Calculated properties

HSE03 gives SnPbMgSe$_3$ (#156) a calculated minimum direct band gap of 0.486 eV. B3LYP predicts that GaScYN$_3$ (#156) has a calculated minimum direct band gap of 3.401 eV. GW (G0W0 from PBE) gives InBN$_2$ (#115) (-3% isotropic strain within the (001) plane) a calculated minimum direct band gap of 1.366 eV. GLLB-SC gives omeiite (OsAs$_2$) a calculated minimum direct band gap of 1.507 eV. HSE06@PBE predicts that NaPF$_6$ (#225) has a calculated minimum direct band gap of 9.814 eV. GW (G0W0 from PBE) gives Na3As-type Li$_3$P (+1% isotropic strain within the (11-20) plane) a calculated minimum direct band gap of 2.910 eV. PBE gives AlBP$_2$ (#160) (uniaxial strain ε = +1.6% along [0001]) a calculated minimum direct band gap of 1.506 eV. PBE predicts that rock-salt CaS (#225) (pressure: 2 GPa) has a calculated minimum direct band gap of 3.131 eV. Experiment gives CaS (Fm-3m) at ambient pressure a smallest direct gap of 5.34 eV. PBE gives antifluorite Na$_2$Te (uniaxial strain ε = -2% along [001]) a calculated minimum direct band gap of 2.028 eV. GW (G0W0 from PBE) predicts that CuScS$_2$ (#156) has a calculated minimum direct band gap of 2.570 eV. Measurements on CuScS2 (P3m1) find a smallest direct gap of 2.3 eV (optical absorption). LDA predicts that rock-salt SrS (#225) has a calculated minimum direct band gap of 2.658 eV. When SrS (Fm-3m) is measured, the smallest direct gap is 4.83 eV (NaCl type, single crystal, 2 K, direct gap at X point). PBE0@PBE predicts that RbO (P63/mmc) has a calculated minimum direct band gap of 5.023 eV. HSEsol gives beta-SiC (+0.5% isotropic strain within the (001) plane) a calculated minimum direct band gap of 5.677 eV. Experimentally, unstrained SiC (3C, F-43m) has a smallest direct gap of 6.0 eV (298 K). HSE06@PBE gives beta-Li$_3$N (ε = +3% along [1-100], all other strain components zero) a calculated minimum direct band gap of 3.297 eV. HSE06@PBE predicts that InAlN2 (P3m1) (-2.4% biaxial strain in the (10-10) plane) has a calculated minimum direct band gap of 2.144 eV. As measured, Al0.5In0.5N (alloy, wurtzite, P63mc) has an optical gap of 2.56 eV (film, sputtered on sapphire, degenerate n-type 10^20-10^21 cm-3, Burstein-Moss shifted). GW (G0W0 from PBEsol) gives 3C-GaP (-2% isotropic strain within the (111) plane) a calculated minimum direct band gap of 2.864 eV. In the lab, unstrained GaP (zincblende, F-43m) shows a smallest direct gap of 2.78 eV (300 K, at zone centre). PBE predicts that BAlN$_2$ (#166) has a calculated minimum direct band gap of 3.452 eV. GW (G0W0 from PBEsol) gives B2NP (P-4m2) (+0.5% uniaxial strain along [001]) a calculated minimum direct band gap of 1.350 eV. HSE06 predicts that B3 AlAs (pressure: 0.5 GPa) has a calculated minimum direct band gap of 2.925 eV. In the lab, AlAs (zincblende, F-43m) at ambient pressure shows a smallest direct gap of 3.14 eV (300 K, transmission). mBJ predicts that zinc-blende ZnSe (pressure: 0.5 GPa) has a calculated minimum direct band gap of 2.895 eV. As measured, ZnSe (F-43m) at ambient pressure has a band gap of 2.58 eV (298 K). WC gives low quartz (SiO$_2$) a calculated minimum direct band gap of 6.189 eV. Experimentally, SiO2 (P42/mnm) has an optical gap of 8.75 eV (single crystal, 290 K, optical absorption threshold). r²SCAN+D3(BJ) predicts that rock-salt BaS (Fm-3m) has a calculated minimum direct band gap of 2.631 eV. In the lab, it shows a smallest direct gap of 3.94 eV (NaCl type, single crystal, 2 K, direct gap at X point). PBEsol predicts that hexagonal ZnS (ε = +1% along [0001], all other strain components zero) has a calculated minimum direct band gap of 2.087 eV. When unstrained ZnS (2H, P63mc) is measured, the band gap is 3.91 eV (2 K, gap at Gamma). WC gives HT-lithium cobalt dioxide (-3% (101̄0) biaxial strain, out-of-plane dimension fixed) a calculated minimum direct band gap of 0.973 eV. PBE gives rock-salt NaF (#225) a calculated minimum direct band gap of 6.018 eV. As measured, it has an optical gap of 10.71 eV. r2SCAN gives GeSi$_3$ (#115) (+1.2% isotropic strain within the (110) plane) a calculated minimum direct band gap of 0.828 eV. HSE03 predicts that rock-salt SrSe has a calculated minimum direct band gap of 3.450 eV. In experiments on SrSe (Fm-3m), the smallest direct gap is 4.47 eV (NaCl type, single crystal, 2 K, direct gap at X point). PBE0 predicts that Pb$_3$STe$_2$ (#164) has a calculated minimum direct band gap of 1.432 eV. HSE06 predicts that LiCdAs (F-43m) (on the lattice of LiZnAs) has a calculated minimum direct band gap of 1.477 eV. HSE06@PBE predicts that zinc-blende BeS (uniaxial strain ε = -0.5% along [110]) has a calculated minimum direct band gap of 6.796 eV. HSE06@PBE gives sphalerite ZnTe (pressure: 1 GPa) a calculated minimum direct band gap of 2.313 eV. Experimentally, ZnTe (F-43m) at ambient pressure has a band gap of 2.26 eV. GLLB-SC gives HgNa$_2$O$_2$ (#139) a calculated minimum direct band gap of 4.091 eV.